Q: What does r2SCAN give for La3Co4Si4 (space group Immm, #71)?
A: The bulk modulus is 93 GPa.

Q: What does r²SCAN+rVV10 give for CsPb2I5(110) surface (space group I4/mcm, #140)?
A: The surface energy is 0.3 J/m².

Q: What does HSE06 give for RaSm2W4O16 (space group C2/c, #15) (remark: 4f levels left out)?
A: The calculated band gap is 5.5 eV.

Q: What does r2SCAN give for the (11-21) surface of NdCuAl (space group P-62m)?
A: The adsorption energy of F by r2SCAN is -2.658 eV.

Task: estimate the r2SCAN result for KZnPO4 (potassium zinc phosphate) (space group P2_1, #4).
Answer: energy of formation -2.3 eV per atom

Q: What does r2SCAN give for the (10-13) surface of Ta2Be3Al (space group P63/mmc)?
A: The surface energy is 2.8 J/m².

Q: What does r2SCAN give for TiAs2O7 (space group C2/c)?
A: The electronic permittivity by r2SCAN is 4.01.

Task: estimate the GW (G₀W₀@r²SCAN) result for CaSnTeO6 (space group P312, #149) (start: r²SCAN).
Answer: calculated band gap 5.4 eV

Q: What does r2SCAN give for V3Cr2(001) surface (space group I4/mmm, #139)?
A: The surface energy is 2.5 J/m².

Task: estimate the r2SCAN result for Au at infinite dilution in Ta2Nb3C4 (space group C2/m, #12).
Answer: heat of solution of Au 3.08 eV, heat of solution of Au at saturation 3.08 eV and change of volume by one atom of Au 3.7 Å³

Task: estimate the r2SCAN result for YGa2(10-11) surface (space group P6/mmm, #191).
Answer: work function 4.1 eV

Task: estimate the r²SCAN+rVV10 result for Cd(OH)2 (cadmium(II) hydroxide) (space group P-3m1, #164).
Answer: bulk modulus 56 GPa
Measurements on it find a bulk modulus of 37.6 GPa (powder, 300 K, X-ray diffraction in a diamond anvil cell).

Q: What does r2SCAN give for LaZn3Si (space group I4mm, #107)?
A: The shear modulus is 57 GPa and the Young's modulus is 140 GPa.

Q: What does HSE06 give for GeS2 (germanium(IV) sulfide) (space group C2/c, #15)?
A: The calculated band gap is 2.8 eV.
When GeS2 (amorphous) is measured, the optical gap is 3.15 eV.

Q: What does r2SCAN give for UCo3 (space group R-3m)?
A: The bulk modulus is 140 GPa.

Q: What does the study of adsorption in HSE06 (starting from r²SCAN's structures) give for zinc-blende aluminum arsenide(110) surface?
A: The adsorption energy of O by HSE06 is 0.41 eV, the adsorption energy of S by HSE06 is -0.02 eV and the adsorption energy of O less that of S by HSE06 is 0.43 eV.

Task: estimate the r2SCAN result for Ho4TeSe3 (space group P63/mmc).
Answer: energy of formation -1.9 eV per atom

Task: estimate the r2SCAN result for AlNbO4 (aluminium niobate) (space group Pbcn, #60).
Answer: energy of formation -3.1 eV per atom

Q: What does r2SCAN give for TmIn2Sn (space group P4/mmm, #123) (remark: 4f levels left out)?
A: The calculated band gap is 0.0 eV.

Task: estimate the PBEsol result for CoNiSi4 (space group R-3m, #166).
Answer: net moment 0.0 μB per atom

Task: estimate the HSE06 result for ordered InAs0.25P0.75 (space group Amm2, #38).
Answer: calculated least direct gap 1.05 eV, calculated band gap with spin-orbit coupling 0.99 eV, density 4.94 g/cm³ and energy above competing phases 6 meV/atom

Q: What does r²SCAN+U ΔSCF, scaled to measurement give for Sr3SbBO3 (space group P63/mmc)?
A: The estimated energy of Ce³⁺'s lowest 4f-5d absorption is 2.62 eV.

Task: estimate the HSEsol result for ordered Mg0.5Cd0.5Te0.1875Se0.75S0.0625 (space group C2, #5).
Answer: net moment 0.0 μB per atom

Task: estimate the r2SCAN result for L10 NiPt (space group P4/mmm, #123).
Answer: volume 13 Å³ per atom

Q: What does r2SCAN give for Mo2BeB(011) surface (space group Amm2, #38)?
A: The surface energy is 3.6 J/m².

Task: estimate the HSE06+D3 result for Ge2P2Se5 (space group P-3m1).
Answer: calculated least direct gap 0.53 eV, calculated band gap with spin-orbit coupling 0.51 eV, density 5.51 g/cm³ and energy above competing phases 186 meV/atom

Q: What does DD-r²SCANH give for Mg3V2O8 (magnesium orthovanadate) (space group Cmce, #64)?
A: The calculated band gap is 6.3 eV.
When Mg3V2O8 (Cmce) is measured, the optical gap is 3.85 eV (fundamental absorption boundary, optical absorption).

Task: estimate the r2SCAN result for hexagonal MnNiGa(10-12) surface.
Answer: surface energy 1.6 J/m²

Q: What does the study of a defect (r²SCAN, against HSE06's band edges) give for interstitial Mg in hexagonal La2O3 (space group P-3m1)?
A: The defect's formation energy in mid-gap, under the growth that favours it is 0.43 eV and the interstitial's formation energy in mid-gap, from its element is 0.36 eV.

Q: What does r²SCAN+rVV10 give for IrPS (space group P213)?
A: The energy of formation is -0.9 eV per atom.

Task: estimate the r²SCAN+rVV10 result for Ag2SiSeS2(121) surface (space group Imm2, #44).
Answer: surface energy 0.5 J/m²

Task: estimate the the Bethe-Salpeter equation (on r²SCAN's bands) result for K2MgS2 (space group Ibam) (gap: HSE06).
Answer: binding energy of the lowest singlet exciton by the Bethe-Salpeter equation 0.584 eV, height of the first bright exciton above the lowest singlet 170 meV, separation of the lowest singlet from the first that isn't dark 170 meV, total oscillator strength of the first bright exciton 1.85 per nm³, best-polarised oscillator strength of the first bright exciton 5.5 per nm³ and height of the lowest singlet exciton above the lowest triplet 129.8 meV